At the GGA-PBEsol level, copper diphosphide (P2₁/c) shows a formation energy per atom of -0.16 eV/atom. Measurements on it find a formation enthalpy of -29 kcal/mol (298 K). At the vdW-DF3-opt2 level, BiCdO2Cl (P21/m) shows a calculated band gap of 2.95 eV. According to HSE06+D3, rock-salt SrS (Fm-3m) (remark: of the electrons alone, at long wavelengths) has a refractive index n of 2.07 and a birefringence magnitude of 0.000. As measured, SrS (Fm-3m) has a refractive index of 2.107 (at 589 nm, tabulated sodium D-line value). According to HSE06 hybrid DFT, SnP2S6 (R3) has a calculated direct gap E_g^dir of 2.53 eV. At the HSE06 hybrid DFT level, α-iron(III) oxide shows a calculated direct gap E_g^dir of 3.44 eV. As measured, it has a smallest direct gap of 2.58 eV (corundum, photoelectrochemical spectral response). At the revPBE, Reuss's bound, as under hydrostatic pressure level, Cd2SiO4 (Fddd) shows a bulk modulus B of 88 GPa. Measurements on it find a bulk modulus of 119.5 GPa (by diffraction, on a single crystal). According to r2SCAN+D3, celestine (strontium sulfate) (Pnma) has an isotropic shear modulus of 21.6 GPa, a tensile modulus (isotropic) of 58.9 GPa, an isotropic Poisson ratio ν of 0.361, an elastic stiffness coefficient c11 of 117 GPa, an elastic stiffness coefficient c12 of 52.9 GPa and an elastic stiffness coefficient c13 of 50.8 GPa. When SrSO4 (Pnma) is measured, the shear modulus is 21.4 GPa (celestite, isotropic polycrystal average) and the Poisson's ratio is 0.38 (celestite). According to HSE06+D3, Bi₂Rb (Fd3̄m) has an average volume per atom of 34.5 Å3/atom. According to rev-vdW-DF2, EuK₂GeSe₅ (P2₁/c) has a formation energy per atom of -1.06 eV/atom. At the GGA-PBE level, AgTlTe₂ (I4̄m2) shows a formation energy per atom of -0.03 eV/atom. When it is measured, the formation enthalpy is -0.1853 eV/atom (298 K, EMF). According to PBE+U, rubidium cobalt fluoride (Pm3̄m) has an average volume per atom of 14.8 Å3/atom. According to r2SCAN+rVV10, IrEuGe₃ (I4mm) (remark: in its own antiferromagnetic order) has a total magnetic moment per atom of 0.00 μB/atom. Experiment gives it a saturation moment per atom of 1.4 μB (single crystal, in a saturating field, high-field magnetization). According to r2SCANh, LaCsP₄O₁₂ (P2₁) has a calculated direct gap E_g^dir of 7.00 eV. At the r2SCAN meta-GGA level, ScAu (Pm-3m) shows an average volume per atom of 19.4 Å3/atom. In experiments on it, the volume is 19.14 Å³/atom (diffraction). At the BLYP level, InBa₂SbSe₅ (Cmc2₁) shows a formation energy per atom of -1.21 eV/atom. At the GGA-PBEsol level, low-barium disilicate shows an ε_inf of 2.81. According to RPBE, MgFe2O4 (Imma) has an average volume per atom of 10.9 Å3/atom. Measurements on MgFe2O4 (P4122) find a volume of 9.98 Å³/atom (diffraction). According to optB86b-vdW, CaF2 (Fm-3m) has an average volume per atom of 13.5 Å3/atom. Experiment gives CaF2 (Fm-3m) a volume of 13.59 Å³/atom (diffraction). At the HSE06 hybrid DFT level, B1 lanthanum antimonide shows an average volume per atom of 34.9 Å3/atom. When it is measured, the volume is 34.35 Å³/atom (diffraction). According to vdW-DF3-opt2, antifluorite diberyllium boride has a bulk modulus B of 149 GPa. Measurements on it find a bulk modulus of 124 GPa (298 K, adiabatic). According to BLYP, AlZrNi₂ (Fm3̄m) has a formation energy per atom of -0.62 eV/atom. At the HSEsol level, ZnEuGeS₄ (Fddd) shows a calculated band gap of 0.93 eV. In the lab, ZnEuGeS4 (orthorhombic, Fdd2) shows a band gap of 2.26 eV (single crystal). According to B3LYP, Zr2Co (I4/mcm) (remark: in its own antiferromagnetic order) has a total magnetic moment per atom of 0.00 μB/atom. According to optB88-vdW, aluminium oxyhydroxide (Pmn2₁) has an average volume per atom of 7.2 Å3/atom. As measured, AlO(OH) (Pmn21) has a volume of 7.05 Å³/atom (diffraction). According to RPBE, tetragonal AuCsBr₃ perovskite (I4/mmm) has an average volume per atom of 44.5 Å3/atom. At the r2SCAN meta-GGA level, ferruccite (NaBF4) (Cmcm) shows an energy of cohesion of 4.94 eV/atom. According to G0W0@r2SCAN, beta-gallium(II) sulfide (r2SCAN+rVV10 optimized structure) has a calculated band gap of 2.79 eV. Measurements on it find a band gap of 2.5 eV. At the HSE06+D3, on the crystal relaxed again in that level, matlockite-type lead fluorobromide (remark: relaxed again to a c axis 7% shorter than its ground state's) shows an isotropic shear modulus of 21.1 GPa, a tensile modulus (isotropic) of 55.6 GPa, an isotropic Poisson ratio ν of 0.316, an elastic stiffness coefficient c11 of 82.7 GPa, an elastic stiffness coefficient c12 of 44.2 GPa and an elastic stiffness coefficient c13 of 40.1 GPa. At the HSE06+D3 level, brannerite-type magnesium metavanadate (C2/m) shows an average volume per atom of 10.9 Å3/atom. In experiments on MgV2O6 (C2/m), the volume is 11.28 Å³/atom (diffraction). According to r2SCAN0, beta-MgMoO4 (C2/m) has a formation energy per atom of -2.44 eV/atom. Measurements on it find a formation enthalpy of -329.9 kcal/mol (298 K). At the LAK level, orthorhombic barium iodide shows an a-axis lattice constant of 9.082 Å, a cell length b of 5.438 Å and a unit cell dimension c of 10.900 Å. Measurements on it find a = 8.922, b = 5.304, c = 10.695 Å (quoted from Brackett et al., on the paper's own axes). According to vdW-DF2, cesium tetrachlorocuprate (Pnma) (remark: in its own antiferromagnetic order) has a total magnetic moment per atom of 0.00 μB/atom. Experimentally, Cs2CuCl4 (tetragonal layered, I4/mmm) has a saturation moment per atom of 0.1557 μB (in the basal plane, 2 K, SQUID magnetization).